BeTe (F-43m), +2% uniaxial strain along [111], other dimensions held
functional: RPBE+D3
reciprocal of the direction-averaged inverse hole effective mass: 0.277 m0

B1 MgO
functional: r²SCAN
reciprocal of the direction-averaged inverse hole effective mass: 0.895 m0

InGaN2 (R-3m)
functional: LAK
reciprocal of the direction-averaged inverse hole effective mass: 0.620 m0

Mg2TiSnO6 (R3)
functional: mBJ
reciprocal of the direction-averaged inverse hole effective mass: 2.063 m0

AlB2N3 (I-4m2), +1% biaxial strain in the (100) plane
functional: GLLB-SC
remark: doubtful
reciprocal of the direction-averaged inverse hole effective mass: 0.703 m0

Sr2AsBr (R-3m)
functional: LDA
reciprocal of the direction-averaged inverse hole effective mass: 0.508 m0

InAlN2 (P3m1)
functional: RPBE
reciprocal of the direction-averaged inverse hole effective mass: 0.408 m0

SnSiO4 (I41/amd)
functional: PBEsol
reciprocal of the direction-averaged inverse hole effective mass: 2.423 m0
G_VRH: 90.26 GPa
VRH Young's modulus: 236.3 GPa
elastic constant C11: 367.9 GPa
elastic constant C12: 66.67 GPa

wurtzite AlN, -1% biaxial strain in the (0001) plane
functional: r²SCAN
reciprocal of the direction-averaged inverse hole effective mass: 0.697 m0
strain energy per atom: 3.469 meV/atom
average in-plane normal stress (+ tensile, − compressive): -5.149 GPa

YAlN2 (P3m1), -2% biaxial strain in the (0001) plane
functional: rSCAN
reciprocal of the direction-averaged inverse hole effective mass: 1.246 m0

NaNCO (R3m)
functional: GLLB-SC
reciprocal of the direction-averaged inverse hole effective mass: 2.275 m0

alpha-GeTe (R3m), +2% biaxial strain in the (0001) plane
functional: PBEsol
reciprocal of the direction-averaged inverse hole effective mass: 0.073 m0
G_VRH: 22.91 GPa
VRH Young's modulus: 57.73 GPa
elastic constant C11: 95.88 GPa
elastic constant C12: 14.73 GPa
experiment: GeTe (R3m): hole mass 0.3 m_e (2e+20 carriers per cm³, density-of-states); unstrained GeTe (R3m): shear modulus 20 GPa (resonant ultrasound spectroscopy at room temperature); unstrained GeTe (rhombohedral, R3m): Young's modulus 58.5 GPa (ceramic, 300 K, derived from ultrasonic sound velocities)

InAlP2 (P-4m2), +0.8% biaxial strain in the (100) plane
functional: PBE+D3(BJ)
reciprocal of the direction-averaged inverse hole effective mass: 0.260 m0
strain energy per atom: 1.367 meV/atom
average in-plane normal stress (+ tensile, − compressive): 1.174 GPa

NaTlO2 (R-3m)
functional: PBEsol
reciprocal of the direction-averaged inverse hole effective mass: 1.107 m0

NaNbN2 (R-3m)
functional: PW91+SOC
remark: doubtful
reciprocal of the direction-averaged inverse hole effective mass: 0.321 m0

Zn2STe (P-4m2), +2.4% biaxial strain in the (001) plane
functional: PBEsol
reciprocal of the direction-averaged inverse hole effective mass: 0.231 m0
G_VRH: 27.18 GPa
VRH Young's modulus: 70.34 GPa
elastic constant C11: 100.5 GPa
elastic constant C12: 27.38 GPa

InGaBP3 (Imm2)
functional: r²SCAN
reciprocal of the direction-averaged inverse hole effective mass: 0.234 m0

B3Sb2As (Imm2)
functional: PBEsol
reciprocal of the direction-averaged inverse hole effective mass: 0.214 m0
G_VRH: 96.41 GPa
VRH Young's modulus: 226.3 GPa
frequency of the highest optical mode at Γ in the computed cell: 670.7 cm^-1
energy relative to the composition-weighted average of BAs and BSb in their F-43m forms: 34.59 meV/atom
Poisson's ratio (Hill): 0.173

TiSi2C3 (P3m1)
functional: mBJ
reciprocal of the direction-averaged inverse hole effective mass: 0.825 m0

chromatite (CaCrO4)
functional: PBEsol
reciprocal of the direction-averaged inverse hole effective mass: 4.758 m0
G_VRH: 29.47 GPa
VRH Young's modulus: 78.48 GPa
elastic constant C11: 143.7 GPa
elastic constant C12: 23.04 GPa

3C-SiC (F-43m), -2% uniaxial strain along [110]
functional: r²SCAN
reciprocal of the direction-averaged inverse hole effective mass: 0.489 m0
strain energy per atom: 6.760 meV/atom
σ_uniaxial (tensile > 0): -10.25 GPa
experiment: unstrained SiC (3C, F-43m): hole mass 0.45 m_e

Cd2SSe (P-4m2), -1% uniaxial strain along [001]
functional: AM05
reciprocal of the direction-averaged inverse hole effective mass: 0.203 m0
strain energy per atom: 0.363 meV/atom
σ_uniaxial (tensile > 0): -0.302 GPa

rock-salt BaS (Fm-3m)
functional: PBE+D3(BJ)
reciprocal of the direction-averaged inverse hole effective mass: 0.554 m0

cubic BSb
functional: LDA
reciprocal of the direction-averaged inverse hole effective mass: 0.219 m0

BeZnS2 (P-4m2)
functional: PBEsol
reciprocal of the direction-averaged inverse hole effective mass: 0.432 m0

zinc-blende ZnS, +3% biaxial strain in the (001) plane, other dimensions held
functional: TPSS
reciprocal of the direction-averaged inverse hole effective mass: 0.404 m0
strain energy per atom: 6.911 meV/atom
average in-plane normal stress (+ tensile, − compressive): 4.234 GPa
experiment: unstrained ZnS (zincblende, F-43m): hole mass 0.59 m_e (300 K)

oldhamite (CaS)
functional: PBE
reciprocal of the direction-averaged inverse hole effective mass: 0.502 m0

cubic K3Sb
functional: r²SCAN
remark: doubtful
reciprocal of the direction-averaged inverse hole effective mass: 0.607 m0

KTcS4 (I41/a)
functional: PBEsol
remark: doubtful
reciprocal of the direction-averaged inverse hole effective mass: 0.993 m0

cubic InP (F-43m), -1.5% biaxial strain in the (001) plane
functional: vdW-DF-C09
reciprocal of the direction-averaged inverse hole effective mass: 0.107 m0
strain energy per atom: 3.245 meV/atom
average in-plane normal stress (+ tensile, − compressive): -1.354 GPa
experiment: unstrained InP (F-43m): hole mass 0.64 m_e

K2Te (Fm-3m), +2% biaxial strain in the (001) plane
functional: PBE+D3
remark: doubtful
reciprocal of the direction-averaged inverse hole effective mass: 2.404 m0

stishovite (SiO2) (P42/mnm), at 16 GPa
functional: PBEsol
reciprocal of the direction-averaged inverse hole effective mass: 1.174 m0
G_VRH: 226.5 GPa
VRH Young's modulus: 563.8 GPa
elastic constant C11: 502.8 GPa
elastic constant C12: 309.5 GPa
experiment: SiO2 (P42/mnm) at ambient pressure: shear modulus 220 GPa (ultrasonic sound velocities), Young's modulus 531 GPa (ultrasonic sound velocities); SiO2 (stishovite (rutile structure), P42/mnm) at ambient pressure: C12 211 GPa (298 K); SiO2 (stishovite, P42/mnm) at ambient pressure: C11 466 GPa (Brillouin scattering)